Calculated properties

SrCaRhZn (space group R3m) by r²SCAN+rVV10 => formation energy per atom -0.34 eV/atom
K2NpI4Cl2 (space group C2/m) by r²SCAN+rVV10 => splitting between the top valence band and the next same-spin band 0.00 eV
Y3RhZn8 (space group R3m) by DFT (r2SCAN) => ρλ product along the least favorable axis 53.8 ×10⁻¹⁶ Ω m²
La3ZnAl3Ge2 (space group P-62m) by DFT (r2SCAN) => calculated bandgap energy 0.00 eV
YbCo3P2 (space group Pmmn) by DFT (r2SCAN) => total magnetic moment per atom 0.11 μB/atom
Au2Zn8Ga (space group C2/m) by DFT (r2SCAN) => principal component of the electric field gradient at the gallium site -7.89 ×10²¹ V/m², EFG asymmetry parameter η at the Ga site 0.68, Ga quadrupolar coupling magnitude 32.6 MHz, highest nuclear quadrupole resonance frequency of gallium 17.5 MHz
BaAuZn3 (space group I4mm) by DFT (r2SCAN) => avg. Bader vol. (Ba) 26.1 Å^3, avg. Bader vol. (Au) 28.4 Å^3, avg. Bader vol. (Zn) 18.8 Å^3
Sr2CuRhO6 (space group I4/m) by DFT (r2SCAN) => formation energy per atom -1.73 eV/atom
Sc2PtSi2 (space group Immm) by DFT (r2SCAN) => Sc 3d projected DOS at the Fermi level (states/eV per Sc atom) 0.98, Pt 5d projected DOS at the Fermi level (states/eV per Pt atom) 0.30, Si 3p projected DOS at the Fermi level (states/eV per Si atom) 0.21
Ca2UHfN4 (space group P2/m) by DFT (r2SCAN) => first-neighbor distance r(Hf–N) 2.23 Å, first-neighbor distance r(U–N) 2.29 Å, first-neighbor distance r(Ca–N) 2.51 Å
Na4Li2SnO5 (space group I4mm), 119Sn Mössbauer spectrum by DFT (r2SCAN) => Sn IS vs. CaSnO3 or SnO2 0.48 mm/s, QS(Sn) -0.15 mm/s, principal component of the electric field gradient at the tin site 1.86 ×10²¹ V/m², EFG asymmetry parameter η at the Sn site 0.00
BaNi8As4 (space group I4/m) by DFT (r2SCAN) => ρλ product along the least favorable axis 19.0 ×10⁻¹⁶ Ω m²
La8Bi4SbTe3 (space group R-3m) by r²SCAN+rVV10 => Bader partial charge averaged over La sites 1.54 e, Bader partial charge averaged over Bi sites -1.61 e, Bader partial charge averaged over Sb sites -1.69 e, Bader partial charge averaged over Te sites -1.40 e
NaRaSb (space group P-62m) by r²SCAN+rVV10 => VB1–VB2 splitting 0.20 eV
Mg3Cu2 (space group R-3) by DFT (r2SCAN) => real part of the dielectric function at 633 nm -27, ε_2 at 633 nm 9.7
chursinite (Hg3AsO4) by hybrid DFT (HSE06) => calculated bandgap energy 1.66 eV
Cs3Tb2TmS6 (space group C2/m) by r²SCAN+rVV10 shifted to the HSE06 gap => index of refraction at 589 nm for light polarized perpendicular to the ab-plane 2.23, b-axis refractive index at 589 nm 2.30, index of refraction for a-polarized light (589 nm) 2.30
RhPd5 (space group P4/mmm) by DFT (r2SCAN) => total magnetic moment per atom 0.57 μB/atom
Li2CuAs (space group P63/mmc) by DFT (r2SCAN) => imaginary dielectric function ε_2 (interband only) at 0.5 eV 0.66, imaginary dielectric function ε_2 (interband only) at 0.75 eV 0.13, imaginary dielectric function ε_2 (interband only) at 1 eV 0.18, imaginary dielectric function ε_2 (interband only) at 1.25 eV 0.57, imaginary dielectric function ε_2 (interband only) at 1.5 eV 1.3, imaginary dielectric function ε_2 (interband only) at 2 eV 5.0
Na3Cr3VO8 (space group C2) by r²SCAN+U => Weiss temperature -114 K
Rb3SrIn3I8 (space group R-3m) by r²SCAN+rVV10 => Bader partial charge averaged over Rb sites 0.82 e, Bader partial charge averaged over Sr sites 1.54 e, Bader partial charge averaged over In sites 0.65 e, Bader partial charge averaged over I sites -0.74 e
C2H3KN10O3 (space group P21/c) by r²SCAN+rVV10 => mean atomic volume 11.2 Å3/atom [experimental value: volume = 11.70 Å³/atom (170 K, diffraction)]
Pr2Mn2O3Se2 (space group I4/mmm) by DFT (r2SCAN) (remark: 4f levels left out) => calculated bandgap energy 1.30 eV
V2IrGe (space group P21/m) by r²SCAN with spin–orbit coupling => magnetocrystalline anisotropy K 1.93 MJ/m³, magnetocrystalline anisotropy (MCA) 0.33 meV per magnetic atom
Mg4Pd15Sb (space group P4/mmm) by DFT (r2SCAN) => reflectance at 450 nm 61 %, reflectance at 550 nm 60 %, reflectance at 633 nm 61 %, reflectance at 650 nm 61 %
C15H14N2O3 (space group Cc) by r²SCAN+rVV10 => N 2p electron count per atom (filled states) 3.2, DOS-weighted average of E − E_VBM over occupied N 2p states -4.13 eV
Mg2ZnGa2 (space group Amm2) by DFT (r2SCAN) => L* (CIELAB colour) 92, a* (CIELAB colour) 0.00, b* (CIELAB color) 0.00, CIE 1976 a,b chroma 0.00
NbMn4Pt15 (space group P4/mmm) by DFT (r2SCAN) => formation energy per atom -0.57 eV/atom
Fe3Ga2Si3 (space group P-1) by DFT (r2SCAN) => max. atomic-sphere spin moment m_s 0.43 Bohr magnetons
ZnGeF4 (space group P-1) by r²SCAN+rVV10 => principal component of the electric field gradient at the germanium site -17.4 ×10²¹ V/m², EFG asymmetry parameter η at the Ge site 0.27, Ge quadrupolar coupling magnitude 82.6 MHz, highest nuclear quadrupole resonance frequency of germanium 13.7 MHz
FrKTe4 (space group P4/mmm) by r²SCAN+rVV10 => density of states at the Fermi level 0.27 per eV per atom
Sc3Br7Cl (space group Cm) by r²SCAN+rVV10 => transport spin polarization 100 %